Calculated properties

Ru4Ir5 (space group I4/mmm) by r²SCAN -> mean atomic volume 14 Å³/atom
cubic Sr3Co4Sn4 (space group I-43m) by r²SCAN -> Sr 4d PDOS at E_F (states/eV/Sr atom) 0.26, Co 3d PDOS at E_F (states/eV/Co atom) 0.69, Sn 5s PDOS at E_F (states/eV/Sn atom) 0.018, Sn 5p PDOS at E_F (states/eV/Sn atom) 0.30
monoclinic PtRuO4 (space group P2_1/c) by r²SCAN -> E_above_hull 0.0 meV/atom, atomization energy per atom 4.82 eV per atom, theoretical density 9.31 g/cm3, E_form (SOC) -0.946 eV per atom
cubic Y2GeSe4 (space group Fd-3m) by r2SCAN+rVV10 -> n(Y 4d) per atom summed over filled states 1.8, n(Ge 4s) per atom summed over filled states 1.9, DOS-weighted average of E − E_VBM over occupied Ge 4s states -6.96 eV, n(Ge 4p) per atom summed over filled states 1.8, n(Se 4p) per atom summed over filled states 4.6, DOS-weighted average of E − E_VBM over occupied Se 4p states -2.67 eV
triclinic C6H5BKN3 (space group P-1) by r2SCAN+rVV10 -> Bader volume averaged over K sites 20.7 Å³, Bader volume averaged over B sites 2.2 Å³, Bader volume averaged over C sites 12.1 Å³, Bader volume averaged over N sites 23.4 Å³, Bader volume averaged over H sites 7.4 Å³
monoclinic Fe5Ga (space group C2/m) by r²SCAN -> n(Fe 3d) per atom summed over filled states 6.8, barycentre of the filled part of the Fe 3d band referenced to the Fermi energy -2.38 eV, n(Ga 4s) per atom summed over filled states 1.3, barycentre of the filled part of the Ga 4s band referenced to the Fermi energy -7.66 eV, n(Ga 4p) per atom summed over filled states 2.9, barycentre of the filled part of the Ga 4p band referenced to the Fermi energy -3.87 eV
monoclinic C10H8B2N4F4 (space group C2/m) by r2SCAN+rVV10 -> mean atomic volume 9 Å³/atom [lab value: volume = 10.12 Å³/atom (293 K, diffraction)]
trigonal Fe5Si (space group P-3m1) by r²SCAN -> imaginary part of the interband dielectric function at 0.5 eV 53, imaginary part of the interband dielectric function at 0.75 eV 39, imaginary part of the interband dielectric function at 1 eV 36, imaginary part of the interband dielectric function at 1.25 eV 28, imaginary part of the interband dielectric function at 1.5 eV 26, imaginary part of the interband dielectric function at 2 eV 17
W(PO4)2 (space group P-3m1) by r2SCAN+rVV10 shifted to the HSE06 gap -> n(0) 2.07, ε_∞ 4.28, 589 nm refractive index 2.18, long-wavelength Δn 0.018, 589 nm birefringence 0.031, Abbe's number 12
BaIrSn3 (space group I4mm) by r²SCAN -> n(Sn 5p) per atom summed over filled states 2.8, barycentre of the filled part of the Sn 5p band referenced to the Fermi energy -2.81 eV
monoclinic Hf2AlGe (space group P2_1/m) by r²SCAN -> C46 30.4 GPa
rhombohedral CrVO3 (space group R-3) by r2SCAN+U -> C11 361 GPa, C12 154 GPa, C13 169 GPa, C33 362 GPa, C44 123 GPa, C14 -3.0 GPa
triclinic C18H20N2NiO4 (space group P-1) by r2SCAN+rVV10 -> energy spacing of the two uppermost valence bands 0.35 eV
triclinic C5H7N5O6 (space group P-1) by HSE -> calculated E_gap 4.2 eV
Y2ScAgO (space group P4/mmm) by r²SCAN -> average interband ε₂ between 800 and 2500 nm 19
hexagonal CaPd6Ge4 (space group P-6m2) by r²SCAN -> bulk elastic modulus 142 GPa
rhombohedral Ba6NiPd2Au (space group R3) by r²SCAN -> elastic shear modulus 9.1 GPa, elastic modulus (E) 23.8 GPa, Poisson's coefficient ν 0.30, theoretical density 5.34 g/cm3, incompressibility K 20.2 GPa, universal anisotropy 0.24
orthorhombic Sr2VN3 (space group Cmcm) by r²SCAN -> calculated E_gap 1.1 eV
rhombohedral K2SrNb6Cl18 (space group R-3) by r²SCAN -> EFG V_zz (K) 0.83 ×10²¹ V/m², K quadrupolar asymmetry parameter η_Q 0.00, absolute value of the nuclear quadrupole coupling constant of potassium 1.22 MHz, highest nuclear quadrupole resonance frequency of potassium 0.608 MHz, EFG V_zz (Sr) 0.092 ×10²¹ V/m², Sr quadrupolar asymmetry parameter η_Q 0.00
monoclinic Rb2TiI4Br2 (space group C2/m) by r2SCAN+rVV10 -> absolute value of the nuclear quadrupole coupling constant of titanium 18.0 MHz, highest nuclear quadrupole resonance frequency of titanium 3.85 MHz, EFG V_zz (I) 31.4 ×10²¹ V/m², I quadrupolar asymmetry parameter η_Q 0.25, absolute value of the nuclear quadrupole coupling constant of iodine 522 MHz, highest nuclear quadrupole resonance frequency of iodine 155 MHz
monoclinic V2CrPt8 (space group C2/m) by r²SCAN -> (ρλ)_max (worst transport axis) 29.9 ×10⁻¹⁶ Ω m²
tetragonal Na2ClF (space group P4/nmm) by r²SCAN -> n(Cl 3p) per atom summed over filled states 5.8, DOS-weighted average of E − E_VBM over occupied Cl 3p states -0.47 eV, n(F 2p) per atom summed over filled states 5.8, DOS-weighted average of E − E_VBM over occupied F 2p states -1.80 eV
MnAl3 (space group I4/mmm) by r²SCAN -> imaginary part of the interband dielectric function at 0.5 eV 53, imaginary part of the interband dielectric function at 0.75 eV 45, imaginary part of the interband dielectric function at 1 eV 41, imaginary part of the interband dielectric function at 1.25 eV 38, imaginary part of the interband dielectric function at 1.5 eV 32, imaginary part of the interband dielectric function at 2 eV 33
triclinic C12H11BrO4 (space group P-1) by HSE -> calculated direct gap E_g^dir 2.77 eV, calculated band gap including spin-orbit coupling 2.77 eV
tetragonal Mn3Rh12Ir (space group P4/mmm) by r²SCAN -> average partial charge on manganese by Bader partitioning 0.91 e, average partial charge on rhodium by Bader partitioning -0.22 e, average partial charge on iridium by Bader partitioning -0.13 e
rhombohedral PbHgF6 (space group R-3) by r2SCAN+SOC -> valence-band spin splitting 0.00 meV, α (VB spin splitting) 0.00 eV Å, conduction-band spin splitting Δ_c 0.00 meV, coefficient α of the linear-in-k spin splitting in the conduction band 0.00 eV Å
trigonal Ag3ZnGa6 (space group P-3m1) by r²SCAN (remark: elastically unstable) -> theoretical density 7.92 g/cm3
C4H6N4O (space group P21/c) by r2SCAN+rVV10 -> E_above_hull 158 meV/atom, atomization energy per atom 4.68 eV per atom, theoretical density 1.51 g/cm3
tetragonal SrCa2InO (space group P4/mmm) by r2SCAN+rVV10 -> incompressibility K 51.0 GPa
monoclinic Ga2Al2GeO8 (space group C2/m) by r²SCAN -> bulk elastic modulus 181 GPa
Y2ZrAs3 (space group I4/mmm) by r²SCAN -> average partial charge on yttrium by Bader partitioning 1.77 e, average partial charge on zirconium by Bader partitioning 1.76 e, average partial charge on arsenic by Bader partitioning -1.77 e
SrCo(AsO4)(OH) (space group P212121) by r2SCAN+U -> m_h* along a 2.4 mₑ